Within SevenNet-l3i5 (machine-learned potential), AlIn2GaO6 [R3] is found to have an atomic volume of 11.3 Å³/atom.
Within GGA-PBEsol, Ba2TiTaO6 [P4/mmm] is found to have an atomic volume of 13.1 Å³/atom.
CsNaH2O2 [Pm] was studied in GGA-PBE, where its atomic volume equals 19.0 Å³/atom.
NaCr2S4 [P2/m] was studied in PET-OMat-S (machine-learned potential), where its atomic volume equals 20.0 Å³/atom.
Within r2SCAN meta-GGA, cubic CsPbF3 [Pm-3m] is found to have an atomic volume of 22.6 Å³/atom. As measured, it has a volume of 22.12 Å³/atom (diffraction).
Within GFN1-xTB (tight binding), In2Ga3AlAsP5 [P1] is found to have an atomic volume of 23.3 Å³/atom.
Within r2SCAN meta-GGA, Sr2ZrSnO6 [P4/mmm] is found to have an atomic volume of 13.8 Å³/atom.
Within SevenNet-0 (machine-learned potential), CaMg2Sb2 [P-3m1] is found to have an atomic volume of 28.9 Å³/atom. Experiment gives it a volume of 28.51 Å³/atom (diffraction).
Zr3Ti3V2C4N4 [P2/m] was studied in GGA-PBE, where its atomic volume equals 10.7 Å³/atom.
MgCd4O5 [Cm] was studied in GGA-PBEsol, where its atomic volume equals 15.3 Å³/atom.
thortveitite-type Cd2As2O7 [C2/m] was studied in GGA-PBEsol, where its atomic volume equals 13.9 Å³/atom. In experiments on it, the volume is 13.55 Å³/atom (293 K, diffraction).
Within GGA-PBEsol, PtAu [P-6m2] is found to have an atomic volume of 16.0 Å³/atom.